Computed values

Task: estimate the PBEsol result for AsPdY in #216 (remark: without LO-TO splitting).
Answer: highest-frequency Γ mode without LO–TO splitting 191 cm-1

Q: What does PBEsol+DMFT give for RbCrSe2 in R3m?
A: The computed VBM–CBM gap is 1.24 eV.

Q: What does PBEsol+DMFT give for FeTaTeSe2 in Pm (remark: not the ground state)?
A: The largest persistent d-electron local moment in the paramagnet is 2.533 μ_B and the largest equal-time local magnetic moment of any d shell is 2.734 μ_B.

Q: What does PET-OMat-S+D3(BJ) (machine-learned potential) give for ordered In0.2Ga0.8P0.2As0.8 in #160 (at 3 GPa)?
A: The cell volume per atom is 22.5 Å³ per atom.

Task: estimate the PBEsol result for TiPtSi in F-43m.
Answer: modulus of rigidity (Hill average) 74.17 GPa, Young's modulus (Voigt–Reuss–Hill average) 195.7 GPa, elastic modulus C11 247.4 GPa, elastic modulus C12 146.9 GPa, elastic modulus C44 96.33 GPa and highest Γ-point phonon frequency of the simulation cell 369.5 cm-1

Task: estimate the rVV10 result for Ge2PtSe6 in C2/m.
Answer: enthalpy of formation -0.21 eV per atom

Task: estimate the LAK result for Ga4BSb5 in Imm2.
Answer: hole eff. mass (directional harmonic avg.) 0.089 m0

Q: What does r²SCAN+rVV10 give for Sc2MnNiAu8 in I4/mmm?
A: The magnetization M is 0.39 μB per atom.

Task: estimate the r²SCAN result for Ca2LiNS in #123.
Answer: cell volume per atom 17.7 Å³ per atom

Q: What does PBEsol give for ordered Ga0.5Al0.5As in #156 (ε_biax = +1.5% in the (0001) plane) (remark: without LO-TO splitting)?
A: The highest-frequency Γ mode without LO–TO splitting is 348 cm-1.

Q: What does r²SCAN+rVV10 give for ordered W0.5Mo0.5S0.25Se1.75 in #156?
A: The enthalpy of formation is -0.72 eV per atom.

Task: estimate the SevenNet-0 (machine-learned potential) result for Pb2HgSSe2 in P3m1 (on the lattice of Cd2HgSSe2) (remark: doubtful: a control may not isolate what it is meant to, or may not be quite as described; without LO-TO splitting).
Answer: highest-frequency Γ mode without LO–TO splitting 223 cm-1

Task: estimate the HSE06 result for Ga2AlBP4 in P3m1 (+3% biaxial strain in the (10-10) plane).
Answer: computed VBM–CBM gap 1.23 eV

Q: What does HSEsol give for CaCuSiY in #216?
A: The computed VBM–CBM gap is 0.00 eV.

Task: estimate the HSE06 result for Al5PtRu4 in #123.
Answer: elastic modulus C33 381.1 GPa, elastic modulus C44 115.2 GPa, Poisson's ratio νH in the Hill approximation 0.287, polycrystalline longitudinal sound velocity 6.312 km s⁻¹, polycrystalline transverse sound velocity 3.447 km s⁻¹ and Debye temperature from elastic constants 482.8 K

Task: estimate the rVV10 result for CBrN in Pmmn (at 2 GPa) (remark: without LO-TO splitting).
Answer: highest-frequency Γ mode without LO–TO splitting 2169 cm-1
In experiments on CBrN (Pmmn) at ambient pressure, the highest zone-centre phonon is 2190 cm⁻¹ (polycrystal, 78 K, Raman).

Task: estimate the HSE06 result for C2HfTa in #166.
Answer: density of states N(E) averaged over approximately EF ± 0.2 eV 0.231 states/eV per atom and average electron speed at the Fermi level 8.940 10⁵ m/s

Q: What does r²SCAN give for ordered Zr0.5Ti0.5N in #164?
A: The a is 3.064 angstrom, the c is 10.63 angstrom, the calculated density is 6.424 g/cm³ and the average nearest-neighbour interatomic distance is 2.202 angstrom.

Q: What does PBEsol give for AlMg5Pd in #123 (remark: without LO-TO splitting)?
A: The highest-frequency Γ mode without LO–TO splitting is 281 cm-1.

Task: estimate the GFN1-xTB (tight binding) result for rock-salt InN in Fm-3m (+3% uniaxial strain along [110]) (remark: without LO-TO splitting).
Answer: highest-frequency Γ mode without LO–TO splitting 265 cm-1
When InN (F-43m) is measured, the highest zone-centre phonon is 457 cm⁻¹ (film, Raman scattering).

Q: What does LDA give for Ni2CuAl3 in Cmmm?
A: The cell volume per atom is 11.7 Å³ per atom.

Task: estimate the r²SCAN result for CdCu4O5 in I-4m2.
Answer: cell volume per atom 12.0 Å³ per atom

Task: estimate the PET-MAD-S 1.6+D3(BJ) (machine-learned potential) result for Ba2SrNAs in P4/mmm.
Answer: enthalpy of formation -1.04 eV per atom

Task: estimate the r²SCAN result for CaNi4O8 in #166.
Answer: cell volume per atom 11.9 Å³ per atom